crystal, space group, theory, result, expt.
hexagonal LaGa2, P6/mmm, DFT (r2SCAN), "ρel-ph (T = 300 K, lowest-resistivity direction) 44.23 uOhm cm; resistivity anisotropy ρ_max/ρ_min 2.09; electrical resistivity due to phonon scattering at 77 K, calculated with Ziman's formula and the r2SCAN functional 11.33 uOhm cm; phonon-limited temperature coefficient of resistivity α (r2SCAN, 300 K) 0.344 % per K; Drude relaxation time at 300 K (r2SCAN) 6.2 fs; r2SCAN plasma frequency 3.84 eV", -
LaZnGe, P-6m2, DFT (PBEsol), "ρel-ph (T = 300 K, lowest-resistivity direction) 68.07 uOhm cm; resistivity anisotropy ρ_max/ρ_min 2.10; resistivity of a square wire of width 8 nm at 300 K 84.2 uOhm cm", -
rhombohedral HfH, R-3m, DFT (PBEsol), "ρel-ph (T = 300 K, lowest-resistivity direction) 33.70 uOhm cm; resistivity anisotropy ρ_max/ρ_min 1.25; phonon-limited electrical resistivity at 77 K from the Ziman formula 6.95 uOhm cm; phonon-limited (1/ρ)(dρ/dT) at T = 300 K 0.38 % per K; electron momentum relaxation time at 300 K (Drude model) 6.5 fs; PBEsol plasma energy 4.56 eV", -
rhombohedral PtTe, R-3m, DFT (PBEsol), "ρel-ph (T = 300 K, lowest-resistivity direction) 19.80 uOhm cm; resistivity anisotropy ρ_max/ρ_min 3.47; phonon-limited electrical resistivity at 77 K from the Ziman formula 5.61 uOhm cm; phonon-limited (1/ρ)(dρ/dT) at T = 300 K 0.343 % per K; electron momentum relaxation time at 300 K (Drude model) 8.2 fs; PBEsol plasma energy 4.79 eV", -
tetragonal MgOsSi, P4/nmm, DFT (PBEsol), "ρel-ph (T = 300 K, lowest-resistivity direction) 16.37 uOhm cm; resistivity anisotropy ρ_max/ρ_min 6.71; phonon-limited electrical resistivity at 77 K from the Ziman formula 3.61 uOhm cm; phonon-limited (1/ρ)(dρ/dT) at T = 300 K 0.37 % per K; electron momentum relaxation time at 300 K (Drude model) 18.0 fs; PBEsol plasma energy 3.45 eV", -
cubic CaYCdTl, F-43m, DFT (PBEsol), "ρel-ph (T = 300 K, lowest-resistivity direction) 18.02 uOhm cm; resistivity anisotropy ρ_max/ρ_min 1.00; phonon-limited electrical resistivity at 77 K from the Ziman formula 3.67 uOhm cm; phonon-limited (1/ρ)(dρ/dT) at T = 300 K 0.346 % per K; electron momentum relaxation time at 300 K (Drude model) 18.3 fs; PBEsol plasma energy 3.85 eV", -
LaAu2Si2, I4/mmm, DFT (PBEsol), "ρel-ph (T = 300 K, lowest-resistivity direction) 13.88 uOhm cm; resistivity anisotropy ρ_max/ρ_min 1.22; phonon-limited electrical resistivity at 77 K from the Ziman formula 2.88 uOhm cm; phonon-limited (1/ρ)(dρ/dT) at T = 300 K 0.36 % per K; electron momentum relaxation time at 300 K (Drude model) 13.4 fs; PBEsol plasma energy 4.82 eV", -
tetragonal LiPd2Al, I4/mmm, DFT (PBEsol), "ρel-ph (T = 300 K, lowest-resistivity direction) 2.99 uOhm cm; resistivity anisotropy ρ_max/ρ_min 1.64; phonon-limited electrical resistivity at 77 K from the Ziman formula 0.62 uOhm cm; phonon-limited (1/ρ)(dρ/dT) at T = 300 K 0.38 % per K; electron momentum relaxation time at 300 K (Drude model) 24.4 fs; PBEsol plasma energy 7.05 eV", -
KCu2S2, P-3m1, DFT (PBEsol), "ρel-ph (T = 300 K, lowest-resistivity direction) 29.29 uOhm cm; resistivity anisotropy ρ_max/ρ_min 4.30; phonon-limited electrical resistivity at 77 K from the Ziman formula 5.91 uOhm cm; phonon-limited (1/ρ)(dρ/dT) at T = 300 K 0.37 % per K; electron momentum relaxation time at 300 K (Drude model) 18.0 fs; PBEsol plasma energy 2.63 eV", -
Hf2BBi, R-3m, DFT (PBEsol), "ρel-ph (T = 300 K, lowest-resistivity direction) 24.03 uOhm cm; resistivity anisotropy ρ_max/ρ_min 2.81; phonon-limited electrical resistivity at 77 K from the Ziman formula 6.15 uOhm cm; phonon-limited (1/ρ)(dρ/dT) at T = 300 K 0.36 % per K; electron momentum relaxation time at 300 K (Drude model) 6.5 fs; PBEsol plasma energy 4.97 eV", -
Sr2Zn2Br, P63/mmc, DFT (PBEsol), "ρel-ph (T = 300 K, lowest-resistivity direction) 20.92 uOhm cm; resistivity anisotropy ρ_max/ρ_min 95.18; phonon-limited electrical resistivity at 77 K from the Ziman formula 6.13 uOhm cm; phonon-limited (1/ρ)(dρ/dT) at T = 300 K 0.35 % per K; electron momentum relaxation time at 300 K (Drude model) 13.1 fs; PBEsol plasma energy 3.46 eV", -
Mg2Ni3Si Laves phase, -, DFT (PBEsol), "ρel-ph (T = 300 K, lowest-resistivity direction) 7.20 uOhm cm; resistivity anisotropy ρ_max/ρ_min 3.52; phonon-limited electrical resistivity at 77 K from the Ziman formula 1.47 uOhm cm; phonon-limited (1/ρ)(dρ/dT) at T = 300 K 0.39 % per K; electron momentum relaxation time at 300 K (Drude model) 28.3 fs; PBEsol plasma energy 3.54 eV", -
tetragonal Co2AlSi3, P-4m2, DFT (PBEsol), "ρel-ph (T = 300 K, lowest-resistivity direction) 16.20 uOhm cm; resistivity anisotropy ρ_max/ρ_min 1.48; resistivity of a square wire of width 8 nm at 300 K 26.0 uOhm cm", -
C15 KBi2, -, DFT (PBEsol), "ρel-ph (T = 300 K, lowest-resistivity direction) 26.85 uOhm cm; resistivity anisotropy ρ_max/ρ_min 1.00; phonon-limited electrical resistivity at 77 K from the Ziman formula 6.38 uOhm cm; phonon-limited (1/ρ)(dρ/dT) at T = 300 K 0.34 % per K; electron momentum relaxation time at 300 K (Drude model) 4.4 fs; PBEsol plasma energy 6.40 eV", -
hexagonal ThIrAl, P-62m, DFT (PBEsol), "ρel-ph (T = 300 K, lowest-resistivity direction) 28.29 uOhm cm; resistivity anisotropy ρ_max/ρ_min 1.88; phonon-limited electrical resistivity at 77 K from the Ziman formula 7.94 uOhm cm; phonon-limited (1/ρ)(dρ/dT) at T = 300 K 0.35 % per K; electron momentum relaxation time at 300 K (Drude model) 11.5 fs; PBEsol plasma energy 3.22 eV", -
orthorhombic PaBeC, Cmcm, DFT (PBEsol), "ρel-ph (T = 300 K, lowest-resistivity direction) 22.35 uOhm cm; resistivity anisotropy ρ_max/ρ_min 6.26; phonon-limited electrical resistivity at 77 K from the Ziman formula 4.84 uOhm cm; phonon-limited (1/ρ)(dρ/dT) at T = 300 K 0.39 % per K; electron momentum relaxation time at 300 K (Drude model) 9.6 fs; PBEsol plasma energy 3.85 eV", -
tetragonal LiPtH2, P4/mmm, DFT (r2SCAN), "ρel-ph (T = 300 K, lowest-resistivity direction) 3.16 uOhm cm; resistivity anisotropy ρ_max/ρ_min 2.66; electrical resistivity due to phonon scattering at 77 K, calculated with Ziman's formula and the r2SCAN functional 0.25 uOhm cm; phonon-limited temperature coefficient of resistivity α (r2SCAN, 300 K) 0.56 % per K; Drude relaxation time at 300 K (r2SCAN) 19.2 fs; r2SCAN plasma frequency 7.99 eV", -
orthorhombic CaZn2, Imma, DFT (r2SCAN), "ρel-ph (T = 300 K, lowest-resistivity direction) 18.07 uOhm cm; resistivity anisotropy ρ_max/ρ_min 1.42; electrical resistivity due to phonon scattering at 77 K, calculated with Ziman's formula and the r2SCAN functional 3.88 uOhm cm; phonon-limited temperature coefficient of resistivity α (r2SCAN, 300 K) 0.352 % per K; Drude relaxation time at 300 K (r2SCAN) 10.6 fs; r2SCAN plasma frequency 4.67 eV", -
tetragonal CaOs2P2, I4/mmm, DFT (PBEsol), "ρel-ph (T = 300 K, lowest-resistivity direction) 17.76 uOhm cm; resistivity anisotropy ρ_max/ρ_min 1.32; phonon-limited electrical resistivity at 77 K from the Ziman formula 3.12 uOhm cm; phonon-limited (1/ρ)(dρ/dT) at T = 300 K 0.38 % per K; electron momentum relaxation time at 300 K (Drude model) 14.3 fs; PBEsol plasma energy 4.01 eV", -
CuS, Amm2, DFT (PBEsol), "ρel-ph (T = 300 K, lowest-resistivity direction) 16.95 uOhm cm; resistivity anisotropy ρ_max/ρ_min 8.74; phonon-limited electrical resistivity at 77 K from the Ziman formula 4.56 uOhm cm; phonon-limited (1/ρ)(dρ/dT) at T = 300 K 0.36 % per K; electron momentum relaxation time at 300 K (Drude model) 16.8 fs; PBEsol plasma energy 3.41 eV", "CuS (P63/mmc): plasma energy 4.02 eV (nanostructure, Drude fit)"
hexagonal Rh2SbTe2, P63/mmc, DFT (r2SCAN), "ρel-ph (T = 300 K, lowest-resistivity direction) 27.99 uOhm cm; resistivity anisotropy ρ_max/ρ_min 2.47; electrical resistivity due to phonon scattering at 77 K, calculated with Ziman's formula and the r2SCAN functional 6.93 uOhm cm; phonon-limited temperature coefficient of resistivity α (r2SCAN, 300 K) 0.348 % per K; Drude relaxation time at 300 K (r2SCAN) 7.9 fs; r2SCAN plasma frequency 4.21 eV", -
tetragonal ZrCuSi, P4/nmm, DFT (PBEsol), "ρel-ph (T = 300 K, lowest-resistivity direction) 11.32 uOhm cm; resistivity anisotropy ρ_max/ρ_min 1.22; phonon-limited electrical resistivity at 77 K from the Ziman formula 1.38 uOhm cm; phonon-limited (1/ρ)(dρ/dT) at T = 300 K 0.39 % per K; electron momentum relaxation time at 300 K (Drude model) 19.2 fs; PBEsol plasma energy 4.60 eV", -
Ni2TiIn, Fm-3m, DFT (PBEsol), "ρel-ph (T = 300 K, lowest-resistivity direction) 62.59 uOhm cm; resistivity anisotropy ρ_max/ρ_min 1.00; phonon-limited electrical resistivity at 77 K from the Ziman formula 12.83 uOhm cm; phonon-limited (1/ρ)(dρ/dT) at T = 300 K 0.35 % per K; electron momentum relaxation time at 300 K (Drude model) 5.5 fs; PBEsol plasma energy 3.78 eV", -
TaN, P-62m, DFT (r2SCAN), "ρel-ph (T = 300 K, lowest-resistivity direction) 11.36 uOhm cm; resistivity anisotropy ρ_max/ρ_min 1.05; electrical resistivity due to phonon scattering at 77 K, calculated with Ziman's formula and the r2SCAN functional 1.19 uOhm cm; phonon-limited temperature coefficient of resistivity α (r2SCAN, 300 K) 0.436 % per K; Drude relaxation time at 300 K (r2SCAN) 40.5 fs; r2SCAN plasma frequency 3.24 eV", -
rhombohedral LiCu2, R-3m, DFT (PBEsol), "ρel-ph (T = 300 K, lowest-resistivity direction) 3.62 uOhm cm; resistivity anisotropy ρ_max/ρ_min 3.04; resistivity of a square wire of width 8 nm at 300 K 7.9 uOhm cm", -
cubic Ni2ZnSi, Fm-3m, DFT (PBEsol), "ρel-ph (T = 300 K, lowest-resistivity direction) 9.84 uOhm cm; resistivity anisotropy ρ_max/ρ_min 1.00; resistivity of a square wire of width 8 nm at 300 K 21.0 uOhm cm", -
tetragonal LuCu2Si2, I4/mmm, DFT (PBEsol), "ρel-ph (T = 300 K, lowest-resistivity direction) 9.22 uOhm cm; resistivity anisotropy ρ_max/ρ_min 1.09; resistivity of a square wire of width 8 nm at 300 K 30.9 uOhm cm", -
tetragonal HfCuSiAs, P4/nmm, DFT (PBEsol), "ρel-ph (T = 300 K, lowest-resistivity direction) 12.67 uOhm cm; resistivity anisotropy ρ_max/ρ_min 3.75; phonon-limited electrical resistivity at 77 K from the Ziman formula 1.86 uOhm cm; phonon-limited (1/ρ)(dρ/dT) at T = 300 K 0.40 % per K; electron momentum relaxation time at 300 K (Drude model) 24.5 fs; PBEsol plasma energy 3.45 eV", -
tetragonal Ti4MoRuB4, P4/m, DFT (r2SCAN), "ρel-ph (T = 300 K, lowest-resistivity direction) 7.35 uOhm cm; resistivity anisotropy ρ_max/ρ_min 3.60; electrical resistivity due to phonon scattering at 77 K, calculated with Ziman's formula and the r2SCAN functional 0.74 uOhm cm; phonon-limited temperature coefficient of resistivity α (r2SCAN, 300 K) 0.457 % per K; Drude relaxation time at 300 K (r2SCAN) 24.7 fs; r2SCAN plasma frequency 3.74 eV", -
BaPtGe3, I4mm, DFT (PBEsol), "ρel-ph (T = 300 K, lowest-resistivity direction) 16.91 uOhm cm; resistivity anisotropy ρ_max/ρ_min 1.50; phonon-limited electrical resistivity at 77 K from the Ziman formula 3.24 uOhm cm; phonon-limited (1/ρ)(dρ/dT) at T = 300 K 0.36 % per K; electron momentum relaxation time at 300 K (Drude model) 12.3 fs; PBEsol plasma energy 4.58 eV", -
KHgBi, F-43m, DFT (PBEsol), "ρel-ph (T = 300 K, lowest-resistivity direction) 56.51 uOhm cm; resistivity anisotropy ρ_max/ρ_min 1.00; phonon-limited electrical resistivity at 77 K from the Ziman formula 13.18 uOhm cm; phonon-limited (1/ρ)(dρ/dT) at T = 300 K 0.34 % per K; electron momentum relaxation time at 300 K (Drude model) 22.9 fs; PBEsol plasma energy 1.94 eV", -
tetragonal LiRuP, P4/nmm, DFT (PBEsol), "ρel-ph (T = 300 K, lowest-resistivity direction) 15.67 uOhm cm; resistivity anisotropy ρ_max/ρ_min 6.44; phonon-limited electrical resistivity at 77 K from the Ziman formula 2.98 uOhm cm; phonon-limited (1/ρ)(dρ/dT) at T = 300 K 0.38 % per K; electron momentum relaxation time at 300 K (Drude model) 18.6 fs; PBEsol plasma energy 3.47 eV", -